Calculated properties

HfSSe3Sn, 2D sheet
functional: HSEsol
remark: doubtful: the step to a band edge, which was taken from another method's bands, may not hold here
computed VBM–CBM gap: 0.2 eV

ordered Mg0.5Zn0.5O (R-3m, #166)
functional: DFT (LDA)
remark: doubtful: it includes the strain energy of another functional's geometry
relative total energy (Pc phase taken as zero): -8.12 meV atom⁻¹

CoFeNiPt (Pmmm, #47)
functional: PET-OMat-S (machine-learned potential)
Voigt–Reuss–Hill shear modulus: 96.55 GPa
Young's modulus (Voigt–Reuss–Hill average): 245.4 GPa

InAl2P3 (P3m1), at 4 GPa
functional: DFT-PBE
ε_s: 11

VNbSe4 (P-6m2)
functional: DFT-r2SCAN
density of states within about 0.2 eV of the Fermi energy: 0.454 states/eV per atom
spin polarisation near the Fermi level: 8.39 %
maximum site-projected spin moment: 1.089 μ_B

demicheleite-(Cl) (bismuth sulfochloride) (Pnma, #62), at 1.5 GPa
functional: r2SCAN+D3(BJ)
a-axis lattice constant: 7.702 Å
unit cell dimension b: 3.962 Å
lattice constant c: 9.631 Å
ρ: 6.248 g/cc
avg. NN distance r_NN: 2.716 Å
distance from sulfur to the closest atom in its first coordination shell: 2.618 Å
lab value: BiSCl (Pnma): a = 7.7, b = 4, c = 9.87 Å (diffraction, on the paper's own axes); BiSCl (Pnma) at ambient pressure: density 6.04 g/cm³ (298 K, X-ray)

Ga5As4Sb (I-4m2)
functional: DFT-PBEsol
ρ: 5.365 g/cc
avg. NN distance r_NN: 2.480 Å
a-axis lattice constant: 4.074 Å
lattice constant c: 28.73 Å
average distance from the As site to its 4 nearest neighbors: 2.468 Å

La2CoAlO6 (P4/mmm), +2% biaxial strain in the (100) plane
functional: DFT-PBE
remark: doubtful: the k-mesh, or the interpolation on it, may be too coarse
spin polarisation near the Fermi level: -38.56 %
maximum site-projected spin moment: 0.217 μ_B

KCdCl3 (potassium cadmium trichloride) (Pm-3m, #221)
functional: revPBE+D3(BJ)
computed VBM–CBM gap: 1.9 eV

AuNi2PtSi2 (P3m1, #156), -1.5% biaxial strain in the (0001) plane, other dimensions held
functional: DFT-PBE
computed VBM–CBM gap: 0.0 eV

Cl6CrMnTl2 (P4/mmm, #123), -3% uniaxial strain along [100]
functional: DFT-PBE
magnetization M: 0.9 μB per atom

D019 AlZr3
functional: DFT-PBEsol
cell volume per atom: 20 Å^3/atom
lab value: AlZr3 (Pm-3m): volume 21.18 Å³/atom (diffraction)

Hf4N7Ti3 (R-3m, #166), +4.5% uniaxial strain along [0001]
functional: DFT-PBEsol
computed VBM–CBM gap: 0.0 eV

B1 yttrium nitride, -4.5% uniaxial strain along [110], other dimensions held
functional: DFT-PBE
computed VBM–CBM gap: 0.0 eV
lab value: unstrained YN (Fm-3m): band gap 1.5 eV

10H-zinc sulphide (P6_3mc, #186), -1.6% biaxial strain in the (10-10) plane
functional: PET-MAD-S 1.6 (machine-learned potential)
energy relative to the unstrained structure: 4.127 meV atom⁻¹
mean in-plane stress σ_∥ (positive = tensile): -2.163 GPa

Th2CoN3 (Immm)
functional: DFT (LDA)
formation energy from the elements: -1.6 eV per atom